cubic Si5Ge3 [P-43m, #215], +1.2% (111) biaxial strain / GW (G₀W₀@PBE) / calculated band gap: 0.9 eV
Sn4SSe2Te [Pm] / rev-vdW-DF2 / calculated band gap: 0.5 eV
InGaAlAs3 [Cm] / HSE06@PBE / calculated band gap: 1.2 eV
Sc8P3I3 [C2/m], -0.5% uniaxial strain along [001] / DFT-PBE / calculated band gap: 0.0 eV
rhombohedral Ta4SnSe10 [R3m, #160] / PBE+D3(BJ) / calculated band gap: 0.0 eV
trigonal Hf4Nb [P-3m1, #164], external pressure of 2 GPa / DFT-PBEsol / calculated band gap: 0.0 eV
monoclinic W2GeSi3 [Cm, #8], -2.4% (001) biaxial strain / DFT-PBE / calculated band gap: 0.0 eV
Sc4InN5 [R-3m] / DFT-r2SCAN / calculated band gap: 0.8 eV
orthorhombic Sr3As4 [Fdd2, #43] / DFT-r2SCAN / calculated band gap: 0.9 eV
tetragonal In2PAs [P-4m2, #115], ε_[001] = -1%, uniaxial / GW (G₀W₀@PBE) / calculated band gap: 0.6 eV
WRuN [P4/nmm] / DFT-r2SCAN / calculated band gap: 0.0 eV
Pb3CdSeTe3 [Amm2] / GLLB-SC / calculated band gap: 0.8 eV
rhombohedral Ti2Si3C5 [R3m, #160] / DFT (LDA) / calculated band gap: 0.0 eV
trigonal ScAlN2 [P3m1, #156], uniaxial [11-20] strain of -3.6%, laterally clamped / HSEsol / calculated band gap: 4.5 eV
orthorhombic ScTaIn2As2 [F222, #22], (001) in-plane biaxial strain of +2.25%, no out-of-plane cell relaxation / DFT-PBE / calculated band gap: 0.0 eV
trigonal InGaAlP3 [P3m1, #156], +1% (0001) biaxial strain / HSEsol / calculated band gap: 1.8 eV
tetragonal MgSnS2 [P4/mmm, #123] / revPBE / calculated band gap: 0.0 eV
orthorhombic MgCoAu [Amm2, #38], external pressure of 2.5 GPa / DFT-PBEsol / calculated band gap: 0.0 eV
monoclinic SnGe3Se4 [Pm, #6], -1.5% (001) biaxial strain / PBE0 / calculated band gap: 1.4 eV
rhombohedral Pb2SSe [R-3m, #166] / GW (G₀W₀@PBEsol) / calculated band gap: 0.6 eV [experiment: PbS0.5Se0.5 (alloy, Fm-3m): band gap = 0.33 eV (300 K)]
rhombohedral Ag [R-3m, #166], external pressure of 2 GPa / optB88-vdW / calculated band gap: 0.0 eV [experiment: Ag (Fm-3m) at ambient pressure: band gap = 0 eV (a metal, no gap)]
rhombohedral Na2MgC2O6 [R-3, #148], external pressure of 5 GPa / HSE06+D3(BJ)-ATM / calculated band gap: 6.6 eV
trigonal AlBP2 [P3m1, #156] / DFT-PBEsol / calculated band gap: 0.0 eV
trigonal CdHgBiCl [P3m1, #156], external pressure of 0.5 GPa / r2SCAN+rVV10 / calculated band gap: 0.0 eV